{"compound": "Cu₂SrO₄", "space_group": "Fmmm", "method": "HSE", "net spin moment [μ_B/atom]": 0.0}
{"compound": "CoOs2Au2Al4", "space_group": "Cmcm", "method": "r²SCAN", "ρ_calc [g/cm³]": 12.45, "formation energy ΔE_cp relative to the most competing phases [meV atom⁻¹]": 12, "crystal binding energy relative to isolated atoms [eV atom⁻¹]": 5.10, "D(E_F) [per eV per atom]": 0.26}
{"compound": "MgAl2O4 spinel", "space_group": "Fd-3m", "method": "GGA-PBEsol", "atomic volume [Å³/atom]": 10, "expt.": "volume 9.45 Å³/atom (diffraction)"}
{"compound": "AlZr₆KSi₉Te₂", "space_group": "P4̄m2", "method": "r2SCAN+rVV10", "atomic volume [Å³/atom]": 19}
{"compound": "Mg₃La₄O₉", "space_group": "Cmc2₁", "system": "Ca on the La site", "method": "r2SCAN, against HSE06's band edges", "dopant acceptor level above the VBM [eV]": 0.96, "min(E_T − E_V, E_C − E_T) for the deepest defect level [eV]": 0.96}
{"compound": "B-tantalum(V) oxide", "method": "r²SCAN", "ρ_calc [g/cm³]": 8.75, "formation energy ΔE_cp relative to the most competing phases [meV atom⁻¹]": -112, "crystal binding energy relative to isolated atoms [eV atom⁻¹]": 7.35, "expt.": "Ta2O5 (phase not stated): density 8.311 g/cm³; Ta2O5 (rhombic): cohesive energy 7.1745 eV per atom (0 K)"}
{"compound": "Al₁₂Ag₁₃LaO₂₆", "space_group": "P1̄", "method": "r²SCAN", "net spin moment [μ_B/atom]": 0.0}
{"compound": "silver(I) chromate", "space_group": "Pnma", "system": "(010) facet, slab: large", "method": "the study of adsorption in HSE06+D4 (starting from r2SCAN's structures)", "HSE06-D4 adsorption energy of OH [eV]": 1.77}
{"compound": "Cs2SiSe3", "space_group": "C2/m", "method": "r2SCAN+rVV10", "ΔE_f [eV atom⁻¹]": -1.2}
{"compound": "GdCa₂O₃", "space_group": "P3̄m1", "method": "r²SCAN", "rigidity modulus [GPa]": 83, "Young's modulus E [GPa]": 205}
{"compound": "HgCu₂SiTe₂S₂", "space_group": "C2", "system": "(001) facet", "method": "r²SCAN", "surface formation energy [J/m²]": 0.3}
{"compound": "Pr₄Ca₃C₂Br₁₀", "space_group": "P1̄", "method": "r2SCAN+rVV10", "bulk elastic modulus [GPa]": 26}
{"compound": "Sn₃Pb₅La₂", "space_group": "P4/mmm", "system": "(115) facet", "method": "r²SCAN", "surface formation energy [J/m²]": 0.5}
{"compound": "WMg₃O₆", "space_group": "R3", "system": "pH: 7", "method": "a Pourbaix diagram (r2SCAN, with tabulated energies of ions and oxides)", "Pourbaix decomposition energy at pH 7 and 1.23 V [eV atom⁻¹]": 0.21, "atomic fraction lost to dissolution or gas evolution at pH 7 and 1.23 V (excluding O and H) [%]": 100, "volume ratio of oxygen-containing solid products to the parent phase at pH 7 and 1.23 V": 0.0}
{"compound": "Cu₃S₂", "space_group": "P4̄2₁m", "system": "(001) facet", "method": "r²SCAN", "surface formation energy [J/m²]": 0.5}
{"compound": "ordered In₀.₈₇₅Al₀.₁₂₅P", "space_group": "F4̄3m", "method": "r2SCAN+rVV10", "ΔE_f [eV atom⁻¹]": -0.4}
{"compound": "Hg2Cd2TeSe3", "space_group": "C2", "system": "neutral Hg vacancy, Hg-rich", "method": "r2SCAN+rVV10", "E_form [eV]": 1.8}
{"compound": "Ti₁₅O₁₄N₇", "space_group": "P3̄", "method": "r²SCAN", "ΔE_f [eV atom⁻¹]": -2.7}
{"compound": "TaZr₅C₆", "space_group": "C2/c", "method": "r²SCAN", "ΔE_f [eV atom⁻¹]": -1.0}
{"compound": "sodium metagermanate", "space_group": "Cmc2₁", "method": "r²SCAN", "ρ_calc [g/cm³]": 3.36, "formation energy ΔE_cp relative to the most competing phases [meV atom⁻¹]": -60, "crystal binding energy relative to isolated atoms [eV atom⁻¹]": 4.37, "expt.": "density 3.31 g/cm³ (295 K)"}
{"compound": "TaRhO₄", "space_group": "Pca2₁", "method": "HSEsol", "atomic volume [Å³/atom]": 11}
{"compound": "titanium(IV) sulfide", "space_group": "P6₃/mmc", "system": "(0001) facet", "method": "r2SCAN+rVV10", "ionization potential (IP) [eV]": 6.8}
{"compound": "Pd₃Ni₂Te₅Se₅", "space_group": "Cm", "method": "r2SCAN+rVV10", "atomic volume [Å³/atom]": 21}
{"compound": "UCoBa₂O₆", "space_group": "Fm3̄m", "method": "r2SCAN+U", "bulk elastic modulus [GPa]": 122}
{"compound": "Sr₃LaC₂N₄F₅", "space_group": "Cm", "method": "a hybrid's calculation of manganese's light (HSE06 ΔSCF on r2SCAN+U's structure, scaled to measurement)", "luminescence energy of divalent manganese [eV]": 2.05}
{"compound": "Zr₅CTe₃", "space_group": "Pnma", "method": "r²SCAN", "ρ_calc [g/cm³]": 5.78, "formation energy ΔE_cp relative to the most competing phases [meV atom⁻¹]": 81, "crystal binding energy relative to isolated atoms [eV atom⁻¹]": 5.65, "D(E_F) [per eV per atom]": 0.65}
{"compound": "HfMnO₃", "space_group": "R3̄", "system": "(0001) facet", "method": "r2SCAN+U", "surface formation energy [J/m²]": 0.8}
{"compound": "K₂Ge₂SiO₇", "space_group": "P2₁", "system": "(001) facet", "method": "r²SCAN", "ionization potential (IP) [eV]": 4.0}
{"compound": "A15 SnZr₃", "space_group": "Pm3̄n", "method": "r²SCAN", "ρ_calc [g/cm³]": 7.28, "formation energy ΔE_cp relative to the most competing phases [meV atom⁻¹]": 24, "crystal binding energy relative to isolated atoms [eV atom⁻¹]": 5.48, "D(E_F) [per eV per atom]": 1.00}
{"compound": "V₂NbTlO₈", "space_group": "P2₁/m", "method": "r²SCAN", "rigidity modulus [GPa]": 10, "Young's modulus E [GPa]": 26}
{"compound": "Nb₈Rb₃O₁₂", "space_group": "I4/mmm", "method": "GGA-PBEsol", "ρ_calc [g/cm³]": 5.90, "formation energy ΔE_cp relative to the most competing phases [meV atom⁻¹]": 70, "D(E_F) [per eV per atom]": 0.27}
{"compound": "scheelite-type scandium orthovanadate", "method": "r2SCAN+rVV10", "ρ_calc [g/cm³]": 4.29, "formation energy ΔE_cp relative to the most competing phases [meV atom⁻¹]": 9, "crystal binding energy relative to isolated atoms [eV atom⁻¹]": 6.58, "expt.": "ScVO4 (I41/amd): density 3600 kg/m³"}